Compound  Symmetry  System  Functional  Remark  Result  experiment
GaAlPSb  P3m1  -  PBEsol  -  cell volume per atom 24.5 Å³/atom  -
bcc SF6  #229  under 8 GPa  LDA  doubtful: the pseudopotential, basis or grid may have caused an error  cell volume per atom 10.4 Å³/atom  SF6 (C2/m) at ambient pressure: volume = 12.64 Å³/atom (diffraction)
YLaO3  #148  under 6 GPa  SCAN+rVV10  -  calculated bandgap 4.49 eV  -
Hf3Ca4O10  #139  -  MACE-MPA-0 (machine-learned potential)  -  heat of formation -3.36 eV atom⁻¹  -
Pt2SrO6  #162  -  r²SCAN  -  elastic stiffness constant C33 95.97 GPa; elastic stiffness constant C44 36.88 GPa; isotropic Poisson ratio (VRH) 0.337; v_L (polycrystal) 4.467 km/s; transverse wave speed c_T in a polycrystalline solid 2.213 km/s; θ_D from the mean sound velocity 305.6 K  -
ordered Mg2Sn0.5Si0.5O4  #156  ε_[1-100] = +2%, uniaxial  HSE06  -  calculated bandgap 4.77 eV  -
C3H4I2O2  #14  under 1.5 GPa  rVV10  -  reciprocal of the direction-averaged inverse hole effective mass 1.578 m0  -
Cu7Pb  Fm-3m  -  HSE06  -  cell volume per atom 13.8 Å³/atom  -
TiVIr6  P-6m2  at 10 GPa  MS1  -  DOS within ~0.2 eV of E_F 0.568 states/eV per atom  -
SnPb4S5  #166  under +4.5% shear between [11-20] and [1-100]  HSE06  -  calculated bandgap 0.34 eV  unstrained Pb0.8Sn0.2S (alloy, Pnma): band gap = 1.22 eV (295 K, diffuse reflectance)
Al2CoPd6  #69  -  PBEsol  -  cell volume per atom 13.9 Å³/atom  -
Ag2SrGeS4  #31  +3% biaxial (100) strain at constant perpendicular cell length  HSE06  -  mean nearest-neighbour (NN) spacing 2.414 Å; distance from sulfur to the closest atom in its first coordination shell 2.221 Å; largest S–ligand distance in the first coordination shell 2.614 Å  -